Simulation summary

Compound  Symmetry  System  measured  Functional  Remark  Computed min. direct gap [eV]
Ge₂ScGaS₅  P3m1, No. 156  -  -  r²SCAN  doubtful: the gap is so narrow that the bands may be crossed or inverted  1.031
AlB₃P₄  Imm2, No. 44  -  -  PBE+D4  -  0.910
NaCuRe2O8  I-4  -  -  AM05  -  1.995
In₂AlP₃  I4̄m2, No. 119  -  -  GGA-PBE  -  1.150
TiSi₂O₆  C2, No. 5  on the lattice of Si2GeO6  -  RPBE  -  4.323
SnSiO4  Cmmm  -  -  PBE+D3  -  1.633
Ge2N2O  Cmc21  -1.2% uniaxial strain along [001]  -  PBE+D3  -  2.829
2H-SiC  P6₃mc, No. 186  started as wurtzite  SiC (3C, F-43m): smallest direct gap 5.8 eV (X5v-X1c critical point transition, assigned with band calculation, reflectivity)  HSEsol  -  4.988
ordered WS₁.₅Te₀.₅  P3m1, No. 156  -  -  PBE+D3(BJ)  -  1.092
ordered Si₀.₅Ge₀.₂₅Sn₀.₂₅  Pmm2, No. 25  +2% biaxial strain in the (001) plane  -  PBE0  doubtful: the step to a band edge, which was taken from another method's bands, may not hold here  1.524
Cd2ZnS2Se  Imm2  -0.8% biaxial strain in the (010) plane  -  LDA  -  0.777
SnHfS₄  P3m1, No. 156  -  -  HSE06@PBE  -  2.509
AlBP₂  P3m1, No. 156  -  -  HSE03  -  1.815
ZnCd3Te4  P-43m  -  -  GGA-PBEsol  -  0.752
PbBr2  -  sheet  -  LDA  -  3.015
LiNbO3-type MgSiO₃  -  -1.2% biaxial strain in the (0001) plane  unstrained MgSiO3 (enstatite, Pbca): band gap 8.8 eV (300 K, normal-incidence specular reflectance)  PBE0@PBE  -  8.062
anatase TiO₂  I4₁/amd, No. 141  +3% biaxial strain in the (001) plane  unstrained TiO2 (anatase, I41/amd): smallest direct gap 3.5 eV  GW (G0W0 from PBEsol)  -  3.861
chalcopyrite NaPN₂  I4̄2d, No. 122  -  -  GLLB-SC  -  7.883
Mg2IBr3  -  sheet  -  rev-vdW-DF2  -  3.417
PbSiC₂  P3m1, No. 156  -  -  WC  -  0.359
wurtzite GaP  P6₃mc, No. 186  +0.8% biaxial strain in the (10-10) plane  GaP (P63mc): band gap 2.19 eV (nanostructure, film, 10 K, photoluminescence excitation)  PBE0@PBE  -  2.682
1T-HfS2  P-3m1  -3% biaxial strain in the (0001) plane  -  HSE03  -  2.196
Na3As-type Na₃Sb  -  -  band gap 1.1 eV (hexagonal, Na3As type, n-type)  PBE+D3(BJ)  -  0.566
Se  P3₁21, No. 152  -  smallest direct gap 1.95 eV (at an unstated temperature)  HSE  -  1.151
Cu2CdO4  I41/amd  -  -  LDA  -  0.694
β-GaS  -  -  smallest direct gap 2.92 eV (modulated reflectance at room temperature)  HSE  -  2.591
ScPb₂BiO₆  Fm3̄m, No. 225  on the lattice of ScPb2TaO6  -  HSE  -  3.714
Sr₂NCl  R3̄m, No. 166  -4.5% biaxial strain in the (0001) plane  -  HSE06@PBE  -  3.029
Al3B3N4P2  Amm2  -  -  HSE06@PBE  -  1.955
SnGeSi₄  Imm2, No. 44  -2.25% biaxial strain in the (001) plane  -  LDA  doubtful: the gap is so narrow that the bands may be crossed or inverted  0.283
ordered ZnTe₀.₂₅Se₀.₇₅  P4̄3m, No. 215  at 4 GPa  -  r2SCAN+D3(BJ)  -  1.800
Na₂Li₂AsBr  R3m, No. 160  -  -  HSEsol  -  0.595